Calculated properties

SnGeSi$_2$O$_8$ (P1, #1) by PBE+D3(BJ) => theoretical band gap 3.06 eV
Ga$_3$Ir (P4$_2$/mnm, #136) by GGA-PBEsol => heat of formation -0.35 eV/atom; vs experiment: formation enthalpy -165 kJ/mol (298 K, direct synthesis calorimetry)
Si$_5$Ge$_3$ (P-43m, #215), substitutional nitrogen on the silicon site (N$_{\mathrm{Si}}$) (next to 3 Ge and 1 Si), 1 in every 20 substituted by PET-OMAD-S (machine-learned potential) => energy of substitution 1.31 eV
hcp Y by LDA => DOS within ~0.2 eV of E$_F$ 1.960 states/eV per atom, average Fermi velocity 2.560 10⁵ m/s
TiSi2-type TiGe$_2$ by r²SCAN => lattice parameter a 5.044 Å, unit-cell edge length b 8.622 Å, length of lattice vector c 8.737 Å, mass density 6.752 g cm⁻³, average distance from each atom to its closest neighbor 2.618 Å, shortest interatomic distance 2.618 Å; vs experiment: a = 8.618, b = 5.037, c = 8.796 Å (powder XRD, on the paper's own axes), density 6.69 g/cm³ (TiSi2 type, X-ray)
anti-bixbyite Mg$_3$P$_2$, substitutional germanium on the phosphorus site (Ge$_{\mathrm{P}}$) (site 1 of 2), 1 in every 16 substituted by revTPSS => total spin moment per cell 1 μB, largest local spin magnetic moment μ$_{spin}$ 0.245 μB
Nb$_2$AsP (Pmm2, #25) by GGA-PBEsol => lattice parameter a 3.373 Å, unit-cell edge length b 3.377 Å, length of lattice vector c 11.47 Å, mass density 7.411 g cm⁻³, average distance from each atom to its closest neighbor 2.548 Å, shortest interatomic distance 2.513 Å
RuNiCoSi$_6$ (Imm2, #44) by PET-OMat-S (machine-learned potential) => heat of formation -0.38 eV/atom
WTa$_2$CN$_2$ (010) surface (Amm2, #38), 13.8 Å thick film by GGA-PBE => DOS within ~0.2 eV of E$_F$ 0.445 states/eV per atom
MgS (10-10) surface (P6$_3$mc, #186), 3.5 Å thick film by RPBE => theoretical band gap 3.86 eV
BaSr$_3$HF$_7$ (Amm2, #38) by GGA-PBEsol => lattice parameter a 4.142 Å, unit-cell edge length b 8.292 Å, length of lattice vector c 11.76 Å, mass density 4.393 g cm⁻³, average distance from each atom to its closest neighbor 2.509 Å, average distance from Sr to its 8 nearest neighbors 2.517 Å
SnZnCTe (R3m, #160), neutral antisite tellurium on the zinc sublattice (Te$_{\mathrm{Zn}}$), 28-atom host supercell by GGA-PBEsol => maximum host-atom displacement Δr$_{max}$ 0.805 Å
NaLiAl2O4 (C2/m), (010) surface, 4.3 Å film by GGA-PBE (remark: doubtful: it includes the strain energy of another functional's geometry) => specific surface energy 1.77 J m⁻²
TiHfCl$_8$ (P2, #3) by vdW-DF-cx (remark: doubtful: it includes the strain energy of another functional's geometry) => heat of formation -1.88 eV/atom
NbTaHf$_2$N$_4$ (P3m1, #156), neutral nitrogen vacancy defect (Vac$_{\mathrm{N}}$) (next to 3 Hf and 3 Ta), 32-atom host supercell by RPBE => DOS within ~0.4 eV of E$_F$ 0.303 states/eV per atom
Sn$_2$MgO$_3$ (010) surface (P2$_1$/m, #11), 6.0 Å thick film by GGA-PBE => specific surface energy 0.48 J m⁻²
KH$_2$N (P2$_1$/m, #11), neutral nitrogen interstitial (N$_{\mathrm{i}}$), 32-atom supercell, referenced to the pure elements by GGA-PBE => defect formation energy 1.60 eV
alpha-Sn (Fd-3m), (111) surface, 7.5 Å film, hydrogen-capped by GGA-PBEsol => theoretical band gap 0.32 eV; vs experiment: bulk Sn (α, Fd-3m): band gap 0.0 eV (0 K)
3R-MoSe2 (R3m), sheet, 2 layers by r²SCAN => theoretical smallest valence-to-conduction band gap at the same k-point 1.584 eV; vs experiment: bulk MoSe2 (P63/mmc): smallest direct gap 1.42 eV (bulk)
InAlO3 (C2/m) by HSE06@PBE => theoretical band gap 3.80 eV
V$_2$B$_3$ (001) surface (Cmcm, #63), 7.5 Å thick film by GGA-PBE => average distance from each atom to its closest neighbor 1.924 Å, vertical distance between the film's topmost and bottommost nuclei 5.991 Å, shortest interatomic distance 1.699 Å
Hf$_2$SSe$_3$ (Pm, #6), two-dimensional crystal, 1-layer slab by rev-vdW-DF2 => heat of formation -1.36 eV/atom
AlNiZr (P-62m, #189) by GGA-PBE => DOS within ~0.4 eV of E$_F$ 0.594 states/eV per atom
GaS, two-dimensional crystal by GGA-PBEsol => electron affinity (EA) 3.84 eV
Al$_4$ScYN$_6$ (Cm, #8) by SCAN (remark: doubtful: it includes the strain energy of another functional's geometry) => heat of formation -1.49 eV/atom
GeSb$_2$S$_2$Te$_2$ (R3m, #160), two-dimensional crystal, 1-layer slab by r²SCAN+rVV10 (remark: doubtful: it includes the strain energy of another functional's geometry) => heat of formation -0.08 eV/atom
Ga$_3$In$_3$SbP$_5$ (P31m, #157) by GGA-PBEsol => directional harmonic mean hole mass ⟨1/m$_h$*⟩⁻¹ 0.157 m_0, E$_{mix}$ (ref. InGaSb$_2$ and InGaP$_2$, both P3m1) -5.818 meV atom⁻¹
In$_2$PAs (Cm, #8) by GFN1-xTB (tight binding) => volume per atom 27.3 A^3/atom
FeSi-type CrSi by GGA-PBEsol => volume per atom 11.8 A^3/atom; vs experiment: volume 12.33 Å³/atom (diffraction)
AlCo$_8$NbTi$_2$ (Pmm2, #25), substitutional nickel on the cobalt site (Ni$_{\mathrm{Co}}$) (site 2 of 4), 1 in every 16 substituted by r²SCAN (remark: doubtful) => DOS within ~0.4 eV of E$_F$ 1.036 states/eV per atom, spin polarization near the Fermi level -27.69 %, total spin moment per cell 17.86 μB, largest local spin magnetic moment μ$_{spin}$ 1.615 μB
SiGe (10-10) surface (R-3m, #166), 3.4 Å thick hydrogen-passivated film by HSE06@PBE => electron affinity (EA) 2.61 eV
Li$_4$Cl$_3$Br (Cmmm, #65), substitutional selenium on the bromine site (Se$_{\mathrm{Br}}$), 1 in every 4 substituted by GGA-PBE => lattice parameter a 7.478 Å, unit-cell edge length b 10.57 Å, length of lattice vector c 3.632 Å, average bond length at the dopant site (6 nearest neighbors) 2.660 Å, volumetric strain based on volume per atom -0.271 %